Computed values

[hybrid DFT (HSE06)] strontium orthostannate (Sr2SnO4) [P42/ncm], substitutional chromium on the tin site (Cr(Sn)), substituted fraction x = 1/4 (remark: doubtful): theoretical widest DOS gap near the Fermi level EF = 2.472 eV; vs observed: undoped Sr2SnO4 (Cmce): optical gap = 4.6 eV (roughly, at an unstated temperature, by optical absorption)